DFT results

crystal & symmetry & system & functional & remark & heat of formation [eV per atom] & experiment \\
\hline
U2CuAuSn2 & P-6m2 & 1 + 1 superlattice & HSE06 & doubtful: it includes the strain energy of another functional's geometry & -0.36 & - \\
monoclinic ordered Zr$_{0.5}$Hf$_{0.25}$Ti$_{0.25}$Si & P2$_{1}$, no. 4 & 2 + 2 superlattice & PBEsol & - & -0.93 & - \\
lautite (CuAsS) & - & - & PBEsol & - & -0.19 & formation enthalpy = -64.11 kJ/mol (298 K, EMF with Cu+ solid electrolyte) \\
TiMoS2Se2 & P3m1 & - & HSE06 & doubtful: it includes the strain energy of another functional's geometry & -1.02 & - \\
rhombohedral Ba$_{4}$Pt$_{2}$CuAu & R3m, no. 160 & 1 + 1 superlattice & PET-OMat-S (machine-learned potential) & - & -0.53 & - \\
BSe & - & isolated sheet & mBEEF & doubtful: it includes the strain energy of another functional's geometry & -0.19 & - \\
AuMnS2 & P2/c & - & LDA & doubtful: it includes the strain energy of another functional's geometry & -0.46 & - \\
tetragonal CaMg$_{2}$Sb$_{2}$ & I4/mmm, no. 139 & - & HSE06 & - & -0.64 & - \\
tetragonal SrPd$_{2}$GaSi & P4/nmm, no. 129 & - & r2SCAN & - & -0.77 & - \\
cubic V$_{6}$MoFe & Pm$\bar{3}$, no. 200 & - & MACE-MPA-0 (machine-learned potential) & - & -0.04 & - \\
tetragonal Y$_{2}$FeAg & P4/mmm, no. 123 & - & HSE06 & doubtful: it includes the strain energy of another functional's geometry & 0.00 & - \\
tetragonal CsAuSe$_{2}$ & P4/mbm, no. 127 & - & r²SCAN+D4 & doubtful: it includes the strain energy of another functional's geometry & -0.70 & - \\
tetragonal MoB & - & - & TM & doubtful: it includes the strain energy of another functional's geometry & -0.59 & formation enthalpy = -104 kJ/mol (at 298 K) \\
rhombohedral RbScSe$_{2}$ & R3m, no. 160 & - & PET-OMAD-S (machine-learned potential) & - & -1.60 & - \\
tetragonal ordered ZnTe$_{0.5}$Se$_{0.5}$ & I$\bar{4}$2d, no. 122 & - & HSE06 & - & -0.73 & - \\
monoclinic ordered HfTaIn$_{0.5}$Ga$_{0.5}$ & P2/m, no. 10 & 1 + 1 superlattice & PBEsol & - & -0.11 & - \\
Ni4InSb & F-43m & - & MACE-MPA-0 (machine-learned potential) & - & 0.02 & - \\
monoclinic ordered Nb$_{2}$Se$_{1.5}$S$_{1.5}$ & Pm, no. 6 & 1 + 1 superlattice & LDA & doubtful: it includes the strain energy of another functional's geometry & -1.09 & - \\
tetragonal TaPdPtNi & P4/mmm, no. 123 & 2 + 2 superlattice & r2SCAN & - & -0.54 & - \\
hexagonal CrC & P6$_{3}$/mmc, no. 194 & - & RPA@r²SCAN & - & -0.01 & - \\
orthorhombic ordered Ir$_{2}$Si$_{0.5}$Ge$_{0.5}$ & Pmc2$_{1}$, no. 26 & 1 + 1 superlattice & LDA & doubtful: it includes the strain energy of another functional's geometry & -0.33 & - \\
SiGeSe2S2 & P21 & 2 + 2 superlattice & r²SCAN+D3(BJ) & - & -0.52 & - \\
tetragonal ordered AlSb$_{0.5}$As$_{0.5}$ & P$\bar{4}$2$_{1}$m, no. 113 & 2 + 2 superlattice & r2SCAN & - & -0.35 & - \\
orthorhombic Ni$_{2}$Pd$_{3}$Au & Cmmm, no. 65 & - & PBEsol & - & 0.04 & - \\